C14H18Ag2Cl4N2 (C2/m) by MACE-MPA-0+D3(BJ) (machine-learned potential) => atomic volume 11.0 Å3/atom
Au5Sn (P2/m, monoclinic) by HSE12 (remark: doubtful) => atomic volume 18.4 Å3/atom [experimental value: Au5Sn (R32): volume = 17.88 Å³/atom (diffraction)]
Pb2SnS3 (Pmmn, orthorhombic), -0.5% biaxial strain in the (001) plane by PET-OMAD-S (machine-learned potential) => atomic volume 24.9 Å3/atom
Sc3Ag2Si4 (C2/m) by SevenNet-l3i5 (machine-learned potential) => atomic volume 17.8 Å3/atom
WSi2C3 (P3m1, trigonal), at 6 GPa by r²SCAN => atomic volume 10.9 Å3/atom
Pb3SnTe4 (C2/m, monoclinic), -0.5% biaxial strain in the (001) plane by GFN1-xTB (tight binding) => atomic volume 28.7 Å3/atom
Fe5Sn (P-3m1, trigonal) by r²SCAN => atomic volume 13.3 Å3/atom
LaPtGaSi (Cmcm, orthorhombic) by LDA => atomic volume 19.7 Å3/atom
vanadium digermanide (Fddd, orthorhombic) by optB88-vdW => atomic volume 15.0 Å3/atom
TiPt2Al5 (I4/mmm, tetragonal), +2.4% uniaxial strain along [100] by GGA-PBEsol => atomic volume 15.2 Å3/atom
Ti4PbSiN2 (P2/m) by TM => atomic volume 13.7 Å3/atom
Ag3CuBr8 (R-3m, rhombohedral) by LDA => atomic volume 23.3 Å3/atom
LaKF4 (P4/mmm, tetragonal) by HSE => atomic volume 17.3 Å3/atom
Al3GaGe4Se4 (Pm, monoclinic) by rVV10 => atomic volume 25.4 Å3/atom
Ga4AlBAs6 (P3m1, trigonal), -2% biaxial strain in the (11-20) plane by SevenNet-0 (machine-learned potential) => atomic volume 21.3 Å3/atom
Sn3Si6C (Imm2, orthorhombic), +1% biaxial strain in the (001) plane by PET-OMAD-S (machine-learned potential) => atomic volume 21.7 Å3/atom
Cd3Dy (I4/mmm), -1.2% uniaxial strain along [110] by GGA-PBEsol => atomic volume 22.1 Å3/atom
Mg2ZnCdO4 (C2/m) by mBEEF => atomic volume 10.5 Å3/atom
BaAg2SnTeS2Se (P1, triclinic) by MS1 => atomic volume 29.3 Å3/atom
MoFeGa (Imm2, orthorhombic), spins 120° spiral by r²SCAN (remark: doubtful: it relaxed to a cell whose proportions differ from the given one's by over 8%) => atomic volume 13.7 Å3/atom
Hf2NbS3Te3 (P3m1, trigonal), -2% biaxial strain in the (0001) plane by rev-vdW-DF2 => atomic volume 23.7 Å3/atom
FeCo2Ga (Fm-3m, cubic), at 1.5 GPa by LDA => atomic volume 10.7 Å3/atom [experimental value: FeCo2Ga (Fm-3m) at ambient pressure: volume = 11.80 Å³/atom (diffraction)]
MgLa2MoO6 (R-3, rhombohedral) by r²SCAN => atomic volume 12.5 Å3/atom
wurtzite aluminum arsenide, -1% uniaxial strain along [0001] by PBEsol+D3 => atomic volume 22.8 Å3/atom [experimental value: unstrained AlAs (F-43m): volume = 22.67 Å³/atom (diffraction)]
Ag2MgGeSe3Te (Cm, monoclinic) by PET-OMat-S (machine-learned potential) => atomic volume 28.1 Å3/atom
Co5Pd3 (R3m, rhombohedral), at 5 GPa by EAM (force field) => atomic volume 12.4 Å3/atom
Si2CGe (Cm, monoclinic), -0.75% biaxial strain in the (001) plane by PET-OMat-S (machine-learned potential) => atomic volume 15.2 Å3/atom
montroydite (mercuric oxide) (Pnma, orthorhombic), -1.6% biaxial strain in the (010) plane by rev-vdW-DF2 => atomic volume 16.4 Å3/atom [experimental value: unstrained HgO (Pnma): volume = 16.07 Å³/atom (diffraction)]
scandium monotelluride (P6_3/mmc, hexagonal) by LDA => atomic volume 23.6 Å3/atom [experimental value: volume = 24.71 Å³/atom (293 K, diffraction)]
La2NiAlO6 (R-3, rhombohedral), no spin by r²SCAN => atomic volume 11.1 Å3/atom
Nb3MoAl4 (Amm2, orthorhombic) by SevenNet-0 (machine-learned potential) => atomic volume 16.7 Å3/atom
ScAuAg (I4mm, tetragonal) by GGA-PBEsol => atomic volume 17.9 Å3/atom